First-principles data

- Ti3AlC4 (space group #221): r2SCAN meta-GGA pressure coefficient dω/dp of the highest optical phonon 3.3 cm-1/GPa, mode Grüneisen parameter γ of the highest optical phonon 1.33, smallest Gruneisen parameter of phonon modes at 50 cm-1 and above 1.2, bulk modulus (K) 245 GPa
- Ni2HfGa (space group #225): r2SCAN meta-GGA pressure coefficient dω/dp of the highest optical phonon 2.3 cm-1/GPa, mode Grüneisen parameter γ of the highest optical phonon 2.07, smallest Gruneisen parameter of phonon modes at 50 cm-1 and above 2.03, bulk modulus (K) 177 GPa
- Nb2InC MAX phase: r2SCAN meta-GGA pressure coefficient dω/dp of the highest optical phonon 4.0 cm-1/GPa, mode Grüneisen parameter γ of the highest optical phonon 1.08, smallest Gruneisen parameter of phonon modes at 50 cm-1 and above 1.08, bulk modulus (K) 169 GPa
- WC-type MoC: r2SCAN meta-GGA pressure coefficient dω/dp of the highest optical phonon 2.8 cm-1/GPa, mode Grüneisen parameter γ of the highest optical phonon 1.67, smallest Gruneisen parameter of phonon modes at 50 cm-1 and above 1.67, bulk modulus (K) 361 GPa
- LaYO3 (space group Ibca): r2SCAN meta-GGA pressure coefficient dω/dp of the highest optical phonon 5.3 cm-1/GPa, mode Grüneisen parameter γ of the highest optical phonon 1.26, smallest Gruneisen parameter of phonon modes at 50 cm-1 and above -1.7, bulk modulus (K) 134 GPa
- 4H-SnSe2 (space group #186): r²SCAN+rVV10 pressure coefficient dω/dp of the highest optical phonon 1.8 cm-1/GPa, mode Grüneisen parameter γ of the highest optical phonon 0.17, smallest Gruneisen parameter of phonon modes at 50 cm-1 and above 0.13, bulk modulus (K) 25 GPa
- Cs2Sr2(CO3)3 (space group #199): r2SCAN meta-GGA pressure coefficient dω/dp of the highest optical phonon 12.7 cm-1/GPa, mode Grüneisen parameter γ of the highest optical phonon 0.38, smallest Gruneisen parameter of phonon modes at 50 cm-1 and above 0.01, bulk modulus (K) 45 GPa
- CuMnInSe3 (space group #8): r²SCAN+rVV10 pressure coefficient dω/dp of the highest optical phonon 6.3 cm-1/GPa, mode Grüneisen parameter γ of the highest optical phonon 1.63, smallest Gruneisen parameter of phonon modes at 50 cm-1 and above -1.9, bulk modulus (K) 61 GPa
- BaMg(CO3)2 (space group R-3c): r2SCAN meta-GGA pressure coefficient dω/dp of the highest optical phonon 8.4 cm-1/GPa, mode Grüneisen parameter γ of the highest optical phonon 0.39, bulk modulus (K) 68 GPa; vs measured: bulk modulus = 66.2 GPa (single crystal, single-crystal X-ray diffraction in a diamond-anvil cell)
- C10H14B2Cl4MnN2O4 (space group P-1): r²SCAN+rVV10 pressure coefficient dω/dp of the highest optical phonon -22.1 cm-1/GPa, mode Grüneisen parameter γ of the highest optical phonon -0.12, smallest Gruneisen parameter of phonon modes at 50 cm-1 and above -0.14, bulk modulus (K) 19 GPa
- Er4Ir7Ge6 (space group #229): r2SCAN meta-GGA pressure coefficient dω/dp of the highest optical phonon 2.1 cm-1/GPa, mode Grüneisen parameter γ of the highest optical phonon 1.52, smallest Gruneisen parameter of phonon modes at 50 cm-1 and above 1.38, bulk modulus (K) 179 GPa
- Ta2Mo2O11 (space group #166): r²SCAN+rVV10 pressure coefficient dω/dp of the highest optical phonon 7.6 cm-1/GPa, mode Grüneisen parameter γ of the highest optical phonon 0.26, smallest Gruneisen parameter of phonon modes at 50 cm-1 and above -0.55, bulk modulus (K) 37 GPa